Calculated properties

Compound, Space group, System, Functional, Remark, Result, measured
In2Al3NP4, "R3m, rhombohedral", -, GFN1-xTB (tight binding), -, elastic constant C44 23.93 GPa; Poisson's ratio (Hill average) 0.329; Vickers hardness (empirical estimate) 3.987 GPa; longitudinal speed of sound in a polycrystal 5.500 km/s; transverse speed of sound in a polycrystal 2.777 km/s; elastic Debye temperature 332.1 K, -
PuB12, "Fm-3m, cubic", -, r2SCAN meta-GGA, -, magnetic moment 0.34 μB/atom, -
In5AsSb4, "Cmmm, orthorhombic", -, r2SCAN meta-GGA, -, volume 28.0 Å³/atom, -
Zr3O, "R-3c, rhombohedral", +0.75% uniaxial strain along [11-20], DFT-LDA, -, volume 17.1 Å³/atom, unstrained Zr3O (R-3c): volume = 17.83 Å³/atom (diffraction)
AgAlO2, P63/mmc, +3.6% shear strain between [11-20] and [1-100], DFT (PBEsol), -, energy relative to the unstrained cell 4.777 meV/atom; shear stress 3.848 GPa, -
TiMnFePt, "Pmmm, orthorhombic", +2.4% uniaxial strain along [001], DFT-LDA, -, magnetic moment 1.02 μB/atom, -
Zr2OsCo, "R-3m, rhombohedral", -1.5% biaxial strain in the (110) plane, SevenNet-0 (machine-learned potential), not the ground state, volume 17.1 Å³/atom, -
C6H10S2, "P21/c, monoclinic", -, r2SCAN+rVV10, doubtful, electron effective mass 0.81 m_e, -
Cs2Zn2SbP, "P-6m2, hexagonal", P-6m2 order with 50% unlike pairs, AM05, -, calculated band gap 0.16 eV, -
C6H21GaN3P, "Cc, monoclinic", -, r2SCAN+D3(BJ), -, volume 8.6 Å³/atom, -
VNi2Si3, Fmmm, -, PBEsol+SOC, -, "density of states within about 0.4 eV of the Fermi level 0.496 states/eV per atom; largest spin moment on one atom 0.556 μB; largest orbital moment on one atom, in size 0.006 μB", -
CsScS2, "P63/mmc, hexagonal", on the lattice of CsTmS2, MACE-MPA-0 (machine-learned potential), -, bulk modulus 31 GPa, -
Hg4Cu3, "I4/mmm, tetragonal", -, r2SCAN meta-GGA, -, volume 17.5 Å³/atom, -
NbRhCoCu, "F-43m, cubic", -, r2SCAN meta-GGA, -, lattice constant a 5.968 Å; density 9.945 g/cm³; mean distance to the nearest neighbour 2.584 Å, -
KO, Cmce, +1.5% uniaxial strain along [100], PET-MAD-S 1.6+D3(BJ) (machine-learned potential), -, volume 18.4 Å³/atom, unstrained KO (Cmce): volume = 19.10 Å³/atom (diffraction)
Sn5SSe3Te, "I4mm, tetragonal", at 1.5 GPa, PET-OMAD-S (machine-learned potential), -, volume 26.1 Å³/atom, -